SCAN gives Ru3Ir (#164) (+2% (11-20) biaxial strain) a calculated E_gap of 0.00 eV.
MACE-MPA-0 (machine-learned potential) predicts that CuPt-ordered Ga2AsSb (R3m) (+3% uniaxial strain along [0001]) has an E_strain of 6.562 meV/atom and an axial stress under uniaxial loading (tensile positive) of 2.592 GPa.
SevenNet-0 (machine-learned potential) gives ordered In0.5Ga0.5P0.5Sb0.5 (#25) (in the unit cell of InGaAsSb) a minimum optical phonon frequency ω_min at the Γ point (imaginary modes negative) of 68.73 cm^-1.
PBEsol predicts that Cu (Fm-3m) (remark: doubtful) has a bulk modulus K of 175 GPa. Experiment gives it a bulk modulus of 133 GPa (298 K).
PBEsol predicts that Hg2AsF (#160) (at 4 GPa) has an electronic density of states near the Fermi level (within about 0.2 eV) of 0.193 states/eV per atom and an average band velocity magnitude at E_F of 5.130 10⁵ m/s.
SevenNet-0 (machine-learned potential) predicts that Al3As2Sb (Cm) (remark: without LO-TO splitting) has a highest-frequency Γ mode without LO–TO splitting of 318 cm^-1.
LAK predicts that MgCrO4 (#63) (remark: doubtful: it includes the strain energy of another functional's geometry) has a ΔH_f of -2.33 eV atom⁻¹. In experiments on MgCrO4 (phase not stated), the formation enthalpy is -321.1 kcal/mol (298 K).
PBE+U gives Li3Mn2FeO6 (C2/m) an average volume per atom of 9.4 Å3/atom.
PBEsol gives VMoO5 (Amm2) a net magnetic moment μ of 0.08 μ_B/atom.
SevenNet-l3i5 (machine-learned potential) gives Cs3ZnCl5 (I4/mcm) (+1.5% uniaxial strain along [100]) an E_strain of 0.267 meV/atom and an axial stress under uniaxial loading (tensile positive) of 0.151 GPa.
HSE06 gives BSb (#216) a calculated E_gap of 1.27 eV.
PBEsol gives HfZr3O8 (I-42m) (+1% uniaxial strain along [110]) a mean lateral strain ε_lat of -0.330 %.
mBJ predicts that GaSc2Al3N6 (#38) has a calculated E_gap of 2.67 eV.
PBEsol gives CuGaSe2 (#31) (+2% (100) biaxial strain) an electronic density of states near the Fermi level (within about 0.2 eV) of 0.060 states/eV per atom, an E_strain of 5.583 meV/atom and a mean biaxial stress (tension positive) of 1.924 GPa.
LDA predicts that bixbyite Al2O3 (Ia-3) (remark: doubtful: it includes the strain energy of another functional's geometry) has a ΔH_f of -3.44 eV atom⁻¹. Experiment gives Al2O3 (α, R-3c) a formation enthalpy of -1675.7 kJ/mol.
LDA predicts that Ca2Br3I (P-6m2) has a direction-averaged hole mass m_h (harmonic mean) of 2.127 m_0.
PBEsol gives HfSiGe2 (R3m) a calculated density of 5.999 g cm⁻³, a nearest-neighbor distance averaged over all atoms of 2.461 Å, a lattice parameter along the a axis of 3.972 Å, a c-axis length of 21.39 Å and an average Hf-site bond length (4 nearest neighbors) of 2.622 Å.
PBEsol gives LaAlO3 (#74) (-1% (001) biaxial strain) an average volume per atom of 10.7 Å3/atom. Experimentally, unstrained LaAlO3 (Pm-3m) has a volume of 11.11 Å³/atom (diffraction).
rev-vdW-DF2 gives zinc-blende InP (F-43m) (-2% biaxial strain in the (001) plane) a calculated smallest valence-to-conduction band gap at the same k-point of 0.430 eV. In experiments on unstrained InP (F-43m), the band gap is 1.35 eV (300 K).
PBE gives Zr4Mo5Fe3 (#12) (uniaxial strain ε = +2% along [010]) a lattice parameter along the a axis of 9.116 Å, a unit-cell parameter b of 5.322 Å, a c-axis length of 8.918 Å, a calculated density of 8.249 g cm⁻³, a nearest-neighbor distance averaged over all atoms of 2.727 Å and a d_min(Fe–first shell) of 2.551 Å.
PBEsol predicts that Al2PN (#115) has a bulk modulus K of 119 GPa.
SevenNet-0 (machine-learned potential) predicts that CuPt-ordered Ga0.5Al0.5As (#160) has a Debye temperature (elastic) of 305.4 K.
PBE gives Ba2WTeO8 (I-4) a conduction-band effective mass of 0.96 m_0.
MACE-MPA-0 (machine-learned potential) gives Mg (Fm-3m) an average volume per atom of 22.9 Å3/atom. When Mg (P63/mmc) is measured, the volume is 23.79 Å³/atom (diffraction).
WC gives a sheet of Cu2WS2Se2 a calculated smallest valence-to-conduction band gap at the same k-point of 1.745 eV.
HSE06@PBE gives Pb2AlNbO6 (#25) (+1.5% (001) biaxial strain, out-of-plane dimension fixed) a calculated smallest valence-to-conduction band gap at the same k-point of 2.741 eV.
PBE0 predicts that LuIn3O6 (#146) has a calculated smallest valence-to-conduction band gap at the same k-point of 4.067 eV.
PBE predicts that OsPt2 (Immm) has an average volume per atom of 15.1 Å3/atom.
PET-MAD-S 1.6 (machine-learned potential) predicts that AuAgPb3 (#5) (uniaxial strain ε = -1.5% along [001]) has an average volume per atom of 26.6 Å3/atom.
LAK gives RuNbO4 (#65) (+0.8% (100) biaxial strain) a net magnetic moment μ of 0.17 μ_B/atom.
PBE gives a sheet of TaWTe4 a nearest-neighbor distance averaged over all atoms of 2.759 Å, a height difference Δz between the highest and lowest atoms of 3.812 Å, a lattice parameter along the a axis of 3.614 Å, a unit-cell parameter b of 6.263 Å and an average Te-site bond length (3 nearest neighbors) of 2.782 Å.
PBE+D3(BJ) gives InSb3S6 (R3m) a ΔH_f of -0.42 eV atom⁻¹.